NiHoSb (F4̄3m, cubic); optB86b-vdW; volume per atom: 21 A^3/atom [expt.: volume 20.74 Å³/atom (diffraction)]
CoB (Pnma); r²SCAN+D3; volume per atom: 7 A^3/atom [expt.: volume 7.86 Å³/atom (diffraction)]
Ru₄LaP₁₂ (Im3̄, cubic); PBEsol, at 300 K with vibrations, on the crystal relaxed again in that; volume per atom: 15 A^3/atom
Cu₂SrO₂ (I4₁/amd, tetragonal); r²SCANh; volume per atom: 15 A^3/atom
β-PdH; DFT (PBEsol); volume per atom: 8 A^3/atom [expt.: volume 8.12 Å³/atom (diffraction)]
BSb (F-43m); B3LYP; volume per atom: 19 A^3/atom
BiNaCs₂Cl₆ (Fm3̄m, cubic); MS2; volume per atom: 32 A^3/atom [expt.: volume 31.87 Å³/atom (298 K, diffraction)]
AlBr₃ (P2₁/c, monoclinic); SCAN; volume per atom: 34 A^3/atom [expt.: volume 33.86 Å³/atom (diffraction)]
CdTl₄I₆ (P4/mnc, tetragonal); PBE+D3; volume per atom: 37 A^3/atom [expt.: volume 37.19 Å³/atom (293 K, diffraction)]
cubic TiBr₄; revPBE (remark: it relaxed far from the starting structure); volume per atom: 78 A^3/atom [expt.: volume 35.67 Å³/atom (diffraction)]
CdCeCsSe₃ (Cmcm, orthorhombic); PBE0; volume per atom: 34 A^3/atom [expt.: volume 32.91 Å³/atom (153 K, diffraction)]
InAs; r²SCAN0; volume per atom: 28 A^3/atom [expt.: volume 27.79 Å³/atom (diffraction)]
CuBiOSe (P4/nmm, tetragonal); HSEsol; volume per atom: 17 A^3/atom
GaLiS₂ (Pna2₁, orthorhombic); HSE06+D3; volume per atom: 19 A^3/atom [expt.: volume 20.01 Å³/atom (diffraction)]
Cs₂Sb (Pnma, orthorhombic); r2SCAN meta-GGA; volume per atom: 50 A^3/atom [expt.: volume 46.27 Å³/atom (diffraction)]
zinc-blende ZnS (F4̄3m, cubic); AM05; volume per atom: 19 A^3/atom [expt.: volume 20.51 Å³/atom (diffraction)]
Nb₂K₄S₁₁ (Pca2₁, orthorhombic); r2SCAN meta-GGA; volume per atom: 26 A^3/atom [expt.: volume 25.87 Å³/atom (293 K, diffraction)]
AlB2-type TiB₂; r2SCAN meta-GGA; volume per atom: 9 A^3/atom [expt.: volume 8.59 Å³/atom (diffraction)]
ZnB12O14(OH)10 (P21/c); rev-vdW-DF2; volume per atom: 9 A^3/atom [expt.: volume 8.94 Å³/atom (296 K, diffraction)]
CoCO3 (R-3c); HSE06+D3 (remark: D3 may have made this false); volume per atom: 9 A^3/atom [expt.: volume 9.39 Å³/atom (diffraction)]
α-As₂Te₃ (C2/m, monoclinic); HSE06+D3; volume per atom: 27 A^3/atom [expt.: volume 28.25 Å³/atom (diffraction)]
Al₃Sc₂Y₃O₁₂ garnet; rev-vdW-DF2; volume per atom: 12 A^3/atom [expt.: volume 11.55 Å³/atom (diffraction)]
CuLa₃GeSe₇ (P6₃, hexagonal); r²SCAN+D4; volume per atom: 26 A^3/atom [expt.: volume 25.46 Å³/atom (diffraction)]
La₃Te₄ (I4̄3d, cubic); r2SCAN meta-GGA; volume per atom: 33 A^3/atom [expt.: volume 31.79 Å³/atom (diffraction)]